Simulation summary

Compound, Symmetry, Case, Functional, Remark, Result, measured
PtNi₂CuTi₈, No. 139, -, GGA-PBEsol, -, longitudinal speed of sound in a polycrystal 5.792 km/s; transverse speed of sound in a polycrystal 2.974 km/s; elastic Debye temperature 405.1 K, -
Ba₆O₅F, No. 12, "O-site S (site 3 of 3), 1 in every 15 substituted", r²SCAN, -, density of states within about 0.4 eV of the Fermi level 0.190 states/eV per atom, -
Cu₂Te₂O₅Cl₂, No. 81, -, GGA-PBEsol, not the ground state, largest spin moment on one atom 0.581 μB, "ordered moment 0.88 μB (single crystal, for Cu, 2 K, single-crystal neutron diffraction with polarimetry)"
Ag₃PSe₄, No. 31, "P-site Pd, 1 in every 4 substituted", MACE-MPA-0 (machine-learned potential), doubtful: it relaxed to a cell whose proportions differ from the given one's by over 8%, substitution energy 0.9 eV, -